Calculated properties

| Crystal | Symmetry | Method | Volume [Å³ per atom] | experiment |
|---|---|---|---|---|
| MoPt3 | Pmmm | r²SCAN | 15.2 | - |
| monoclinic double perovskite Sr2CaMoO6 | - | r²SCAN | 13.8 | volume 13.79 Å³/atom (diffraction) |
| cubic double perovskite Ba2CaMoO6 | - | r2SCAN+rVV10 | 14.6 | volume 14.71 Å³/atom (diffraction) |
| cesium lead triiodide (CsPbI3) | No. 194 | r2SCAN+rVV10 | 47.0 | CsPbI3 (Pnma): volume 44.39 Å³/atom (293 K, diffraction) |
| Cs2Li2Zn3Se5 | No. 8 | r²SCAN | 26.2 | - |
| potassium metasilicate (K2SiO3) | No. 12 | r2SCAN+rVV10 | 16.8 | K2SiO3 (P21/c): volume 16.80 Å³/atom (diffraction) |
| cesium hexafluorophosphate (CsPF6) | No. 148 | r2SCAN+rVV10 | 15.2 | - |
| zirconium trichloride (ZrCl3) | No. 59 | r2SCAN+rVV10 | 26.4 | ZrCl3 (C2/m): volume 40.84 Å³/atom (diffraction) |
| K2Tl2Al3F13 | No. 10 | r2SCAN+rVV10 | 15.0 | - |
| HgBrCl | No. 19 | r2SCAN+rVV10 | 30.1 | - |
| CaY3Mn4Si4 | No. 99 | r²SCAN | 19.6 | - |
| KGaI2 | No. 123 | r²SCAN | 40.2 | - |